DFT results

Q: What does HSE06 give for orthorhombic KCs₂P (#59)?
A: The computed smallest direct band-gap energy Eg,dir is 1.36 eV.

Task: estimate the HSE06 result for orthorhombic FeMgCsSe₂S (#63).
Answer: computed smallest direct band-gap energy Eg,dir 2.24 eV

Task: estimate the r2SCANh result for orthorhombic TlLiS₂ (#33).
Answer: computed smallest direct band-gap energy Eg,dir 2.23 eV, computed band gap including spin-orbit coupling 2.22 eV, density 4.83 g/cc and E_compound − E_competing phases -32 meV/atom

Q: What does HSE06 give for hexagonal Cu₂TeSe₃ (#185)?
A: The computed smallest direct band-gap energy Eg,dir is 1.26 eV.

Q: What does HSE06 give for tetragonal BiRbF₄ (#109)?
A: The computed smallest direct band-gap energy Eg,dir is 6.58 eV.

Task: estimate the HSE06 result for rock-salt CaSe.
Answer: computed smallest direct band-gap energy Eg,dir 4.01 eV
In the lab, it shows a smallest direct gap of 4.9 eV.

Task: estimate the HSE06 result for rhombohedral Cs₂Ge₂I₃Br₃ (#160).
Answer: computed smallest direct band-gap energy Eg,dir 1.35 eV

Task: estimate the HSE06 result for monoclinic AlLi₅S₄ (#6).
Answer: computed smallest direct band-gap energy Eg,dir 3.82 eV, density 1.88 g/cc and E_compound − E_competing phases 45 meV/atom

Q: What does HSEsol give for monoclinic GaSrLiN₂ (#14)?
A: The computed smallest direct band-gap energy Eg,dir is 3.21 eV, the density is 5.04 g/cc and the E_compound − E_competing phases is 10 meV/atom.
Experiment gives GaSrLiN2 (monoclinic) a density of 4.914 g/cm³ (173 K, calculated from X-ray cell).

Q: What does HSE06 give for BaLu2ZnO5 (Immm)?
A: The computed smallest direct band-gap energy Eg,dir is 4.50 eV.

Q: What does PBE give for rhombohedral SbBO₃ (#146)?
A: The computed smallest direct band-gap energy Eg,dir is 4.45 eV.

Task: estimate the HSE06 result for tetragonal Ag₂KBr₃ (#115).
Answer: computed smallest direct band-gap energy Eg,dir 3.07 eV